Calculated properties

| formula | symmetry | system | method | result | lab value |
|---|---|---|---|---|---|
| Co2NiPtGe2Si2 | No. 25 | 1:1 superlattice | GGA-PBEsol | mass density 9.413 g cm⁻³; mean nearest-neighbor separation 2.366 Å; unit cell dimension a 3.115 Å; lattice parameter b 3.320 Å; c 9.778 Å; average bond length from Ni to its 6 closest atoms 2.385 Å | - |
| NaLiSb2Se4 | No. 25 | 1:1 superlattice | r²SCAN | mass density 4.950 g cm⁻³; unit cell dimension a 4.052 Å; lattice parameter b 5.753 Å; c 8.479 Å; average bond length from Li to its 6 closest atoms 2.940 Å; average bond length from Na to its 6 closest atoms 2.961 Å | - |
| RhSi (rhodium silicide) | No. 62 | - | r²SCAN | mass density 7.967 g cm⁻³; mean nearest-neighbor separation 2.409 Å; unit cell dimension a 5.543 Å; lattice parameter b 3.086 Å; c 6.384 Å; average bond length from Si to its 8 closest atoms 2.505 Å | density 8.071 g/cm³ (MnP type, X-ray density), a = 5.552, b = 3.064, c = 6.374 Å (single crystal, single-crystal X-ray diffraction, on the paper's own axes) |
| RuPtNi2Si2Ge2 | No. 1 | 2:2 superlattice | GGA-PBEsol | mass density 9.282 g cm⁻³; mean nearest-neighbor separation 2.352 Å; unit cell dimension a 5.336 Å; lattice parameter b 5.991 Å; c 6.882 Å; average bond length from Ge to its 6 closest atoms 2.501 Å | - |
| InGaSb2 | No. 156 | 2:2 superlattice | r²SCAN | mass density 5.540 g cm⁻³; mean nearest-neighbor separation 2.723 Å; unit cell dimension a 4.474 Å; c 14.80 Å; average bond length from In to its 4 closest atoms 2.800 Å; average bond length from Ga to its 4 closest atoms 2.707 Å | - |
| NaLiTaNbO6 | R3 | 1 + 1 superlattice | GGA-PBE | mass density 5.680 g cm⁻³; mean nearest-neighbor separation 1.984 Å; unit cell dimension a 5.391 Å; c 13.93 Å; average bond length from Li to its 6 closest atoms 2.239 Å; average bond length from Na to its 6 closest atoms 2.438 Å | - |
| SnTiSe4 | No. 82 | - | GGA-PBE | mass density 4.171 g cm⁻³; mean nearest-neighbor separation 2.442 Å; unit cell dimension a 6.019 Å; c 10.60 Å; average bond length from Ti to its 4 closest atoms 2.414 Å | - |
| WTeO6 | R-3 | 1 + 1 superlattice | GGA-PBEsol | mass density 6.894 g cm⁻³; mean nearest-neighbor separation 1.902 Å; unit cell dimension a 5.087 Å; c 13.14 Å; average bond length from Te to its 6 closest atoms 1.914 Å; average bond length from W to its 6 closest atoms 1.900 Å | - |
| AlGaAs2 | No. 156 | 2:2 superlattice | GGA-PBEsol | mass density 4.452 g cm⁻³; mean nearest-neighbor separation 2.460 Å; unit cell dimension a 4.012 Å; c 13.20 Å; average bond length from Ga to its 4 closest atoms 2.465 Å; average bond length from Al to its 4 closest atoms 2.461 Å | - |
| Cd2ZnHgS2Se2 | No. 6 | 2:2 superlattice | GGA-PBE | mass density 5.609 g cm⁻³; mean nearest-neighbor separation 2.523 Å; unit cell dimension a 8.433 Å; lattice parameter b 4.191 Å; c 11.94 Å; lattice angle β of the conventional cell 90.34 degrees | - |
| TaNbCS | No. 44 | - | GGA-PBE | mass density 9.785 g cm⁻³; mean nearest-neighbor separation 2.347 Å; unit cell dimension a 3.060 Å; lattice parameter b 3.181 Å; c 11.09 Å; average bond length from S to its 6 closest atoms 2.487 Å | - |
| MgPb2ZnTe4 | No. 8 | - | GGA-PBE | mass density 6.042 g cm⁻³; mean nearest-neighbor separation 2.825 Å; unit cell dimension a 17.48 Å; lattice parameter b 4.535 Å; c 7.876 Å; lattice angle β of the conventional cell 116.7 degrees | - |
| InGaPAs | No. 25 | 3:3 superlattice | r²SCAN | mass density 4.986 g cm⁻³; mean nearest-neighbor separation 2.481 Å; unit cell dimension a 4.075 Å; lattice parameter b 4.083 Å; c 17.44 Å; average bond length from In to its 4 closest atoms 2.572 Å | - |
| Ta2CN | P-62m | 2 + 2 superlattice | r²SCAN | mass density 13.64 g cm⁻³; mean nearest-neighbor separation 2.107 Å; unit cell dimension a 5.266 Å; c 11.80 Å; average bond length from N to its 5 closest atoms 2.171 Å; average bond length from C to its 5 closest atoms 2.164 Å | - |
| Sn2Ge2SeSTe2 | No. 99 | 2:2 superlattice | GGA-PBEsol | mass density 5.892 g cm⁻³; mean nearest-neighbor separation 2.733 Å; unit cell dimension a 4.147 Å; c 24.55 Å; average nearest-neighbor distance for selenium atoms 2.597 Å; average nearest-neighbor distance for sulfur atoms 2.435 Å | - |
| GaAlP2 | No. 160 | - | GGA-PBE | mass density 3.158 g cm⁻³; mean nearest-neighbor separation 2.382 Å; unit cell dimension a 3.894 Å; c 38.13 Å; average bond length from P to its 4 closest atoms 2.384 Å | - |
| Ga3PAs2 | No. 119 | - | GGA-PBE | mass density 4.749 g cm⁻³; mean nearest-neighbor separation 2.443 Å; unit cell dimension a 4.009 Å; c 16.97 Å; average bond length from Ga to its 4 closest atoms 2.453 Å | - |
| Re2SSeTe2 | No. 156 | - | rev-vdW-DF2 | mass density 9.571 g cm⁻³; mean nearest-neighbor separation 2.553 Å; unit cell dimension a 3.313 Å; c 13.48 Å; average bond length from Re to its 6 closest atoms 2.609 Å | - |
| AlGaB4N6 | No. 6 | 1:1 superlattice | r²SCAN | mass density 4.119 g cm⁻³; mean nearest-neighbor separation 1.593 Å; unit cell dimension a 4.780 Å; lattice parameter b 2.765 Å; c 6.831 Å; lattice angle β of the conventional cell 90.06 degrees | - |
| MgZnO2 | No. 156 | - | GGA-PBEsol | mass density 4.260 g cm⁻³; mean nearest-neighbor separation 1.973 Å; unit cell dimension a 3.267 Å; c 5.131 Å; average bond length from Mg to its 4 closest atoms 1.971 Å | - |
| HgZnSTe | No. 156 | - | GGA-PBEsol | mass density 6.634 g cm⁻³; mean nearest-neighbor separation 2.455 Å; unit cell dimension a 4.226 Å; c 6.890 Å; average bond length from S to its 4 closest atoms 2.518 Å | - |
| Ti6AlInC2 | No. 123 | 1:1 superlattice | GGA-PBEsol | mass density 5.186 g cm⁻³; mean nearest-neighbor separation 2.256 Å; unit cell dimension a 5.899 Å; c 4.169 Å; average bond length from Al to its 12 closest atoms 2.934 Å; average bond length from In to its 12 closest atoms 2.964 Å | - |
| HfZrW2N4 | No. 164 | 1:1 superlattice | GGA-PBE | mass density 12.96 g cm⁻³; mean nearest-neighbor separation 2.226 Å; unit cell dimension a 2.947 Å; c 11.81 Å; average bond length from Hf to its 6 closest atoms 2.280 Å; average bond length from Zr to its 6 closest atoms 2.323 Å | - |
| CsKAl2F8 | P-4m2 | 2 + 2 superlattice | r²SCAN | mass density 3.038 g cm⁻³; mean nearest-neighbor separation 1.887 Å; unit cell dimension a 7.318 Å; c 7.716 Å; average bond length from K to its 8 closest atoms 2.852 Å; average bond length from Cs to its 8 closest atoms 3.037 Å | - |